How well do first-principles methods describe KCdB3O6 (C2/c)?

Volume
- expt.: 12.95 Å³/atom (298 K, diffraction)
- calculated, r²SCAN: 12.97 Å³/atom